Simulation summary

The (110) surface plane of mercury(II) tungstate (HgWO4) [C2/c, no. 15] was studied in r²SCAN, where its E_surf equals 0.45 J m-2.
Within r²SCAN, the (131) surface plane of Sc5O6 [C2/m, no. 12] is found to have an electron work function of 2.23 eV.
TiPd15B8 [Cm] was studied in r²SCAN, where its K0 equals 180 GPa.
Interstitial O in TbMnO3 [Pnma] was studied in r2SCAN+U (remark: 4f moments left out), where its single-atom oxygen binding energy in the host equals -1.65 eV, its volume change on inserting one O atom equals 11.0 Å3, its change in total magnetic moment of the cell on adding one O atom equals 0.00 Bohr magnetons and its magnitude of the volume change on inserting one O atom equals 10.99 Å3.
Within ensemble Monte Carlo (on r2SCAN's valleys corrected by HSE06), ordered Mg0.125Cd0.875Te [F-43m, no. 216] (bands: hse06, direction: fastest, kelvin: 300, field: 100, length: 50) is found to have a maximum of the electron velocity–field curve of 1.48 10⁷ cm/s, a field strength at which the electron drift velocity rises to 90% of its maximum of 12 kV/cm, a field strength at which the electron drift velocity vd peaks of 16 kV/cm, a drop in electron drift velocity from its peak to its value at twice the peak field of 32 %, an electron drift velocity vd at E = 100 kV/cm of 0.55 10⁷ cm/s and an average electron energy at 100 kV/cm of 1.158 eV.
Within r²SCAN, the (105) surface of DyIr2Si2 [I4/mmm] is found to have an electron work function of 4.05 eV.
CdC5N4H5Cl3 [P21/c] was studied in HSE06, where its calculated minimum direct band gap equals 4.31 eV.
Within an estimate of Ce³⁺'s light (PBEsol ΔSCF and a learned potential's force constants, scaled to measurement), yttrium disulfide (YS2) [C2/m, no. 12] is found to have an est. Ce(III) 5d-to-4f transition energy in emission of 2.44 eV.
LiTb2Pd5 [I4/mmm, no. 139] was studied in r²SCAN (remark: 4f moments left out), where its magnetic moment per atom equals 0.00 μB/atom.
Ge4Se9 [Pca21] was studied in r2SCAN+rVV10, where its formation energy from the elements equals -0.27 eV/atom.
A neutral Cu vacancy (VCu) in enargite-type copper(I) tetrathiophosphate (Cu-rich growth conditions) was studied in r²SCAN, where its energy of formation equals 0.37 eV.
Within HSE06, bismuth oxytelluride (Bi2O2Te) [I4/mmm, no. 139] is found to have a calculated minimum direct band gap of 1.72 eV and a calculated Eg^SOC of 0.10 eV.
lanthanum zinc titanate (La2ZnTiO6) [P2_1/c, no. 14] was studied in r2SCAN+rVV10, where its magnetic moment per atom equals 0.00 μB/atom.
SrV2O5 [Pmmn] (start: r²SCAN) was studied in spin-polarised G₀W₀@r2SCAN, where its E(lowest empty d) − E_CBM (G0W0, r2SCAN starting point) equals 0.00 eV.
thallium gallium ditelluride (TlGaTe2) [I4/mcm, no. 140] was studied in an optimally tuned hybrid (PBE-based), where its tuned fraction of short-range exact exchange equals 25.5 % and its Wannier function spread (tuning orbital) equals 5.78 Å².
Within HSE06+D3, a neutral S vacancy (VS) in TmAlS3 [Ama2, no. 40] (remark: 4f moments left out) is found to have a vacancy-induced Δμ_tot of 0.00 Bohr magnetons.
Sc3Zr2In3 [P6_3/mcm, no. 193] was studied in r²SCAN, where its cell volume per atom equals 23.8 Å^3/atom.
Within r²SCAN, the (010) surface plane of SrYAgSe3 [Cmcm, no. 63] is found to have an E_surf of 0.62 J m-2.
The (001) surface plane of HfGa [Pbcm, no. 57] was studied in r²SCAN, where its electron work function equals 3.74 eV.
Experimentally, RhAs2 (P21/c) has an optical gap of 1.15 eV (powder, 298 K, diffuse reflectance). Within HSE06, rhodium diarsenide (RhAs2) [P2_1/c, no. 14] is found to have a calculated band gap of 0.71 eV.
dolomite-type CaSn(BO3)2 was studied in r2SCAN+U, where its K0 equals 129 GPa.
ordered ScMg1.5Hg1.5 [P6_3/mcm, no. 193] was studied in r²SCAN, where its crystal density equals 7.03 g/cm3, its E_hull (compound itself excluded from the hull) equals 56 meV atom⁻¹, its cohesive energy (E_coh) equals 2.15 eV/atom and its Fermi-level density of states equals 0.58 per eV per atom.
Within r²SCAN, the (001) surface plane of Zr3AsTe3 [P2_1/m, no. 11] is found to have an adsorption energy of the undissociated H2 molecule with the r²SCAN meta-GGA of -0.29 eV.
BaCa7Hf12O32 [Cm, no. 8] was studied in r²SCAN, where its K0 equals 121 GPa.
The (101) surface of marcasite-type RuP2 [Pnnm] was studied in the study of adsorption in HSE06 (starting from r2SCAN's structures), where its CO adsorption energy (HSE06) equals -1.85 eV.
Within r2SCAN+rVV10, Ag8Cu8Zn8Sn7WSe32 [I-4] is found to have a modulus of rigidity (G) of 19 GPa and a tensile modulus of 53 GPa.
The (112) surface plane of Pt2HfSi [Cmcm, no. 63] was studied in RPBE, where its DFT-RPBE CO adsorption energy equals -0.939 eV.
Within r²SCAN, LaAs5 [P2_1/m, no. 11] is found to have a formation energy from the elements of -0.59 eV/atom.
Within r2SCAN, with HSE06's ε∞, Nd2NiCoO6 [P21/c] is found to have a maximum zone-center phonon frequency with LO-TO splitting of 645 cm^-1.
When La3TaO7 (Cmcm) is measured, the band gap is 4.6 eV (orthorhombic weberite). weberite-type La3TaO7 was studied in B3LYP, where its calculated minimum direct band gap equals 5.55 eV, its calculated Eg^SOC equals 5.37 eV, its crystal density equals 6.92 g/cm3 and its E_hull (compound itself excluded from the hull) equals -40 meV atom⁻¹.
A Bi-on-S substitution (BiS) in In4GeS4 [Pa-3, no. 205] was studied in r2SCAN, against HSE06's band edges, where its EC − ED equals 0.73 eV and its trap depth of the deepest defect level, relative to the nearest band edge equals 0.73 eV.
Within r²SCAN, the (010) surface plane of Ba7ZrTa8O16N8 [Pm, no. 6] is found to have an E_surf of 1.17 J m-2.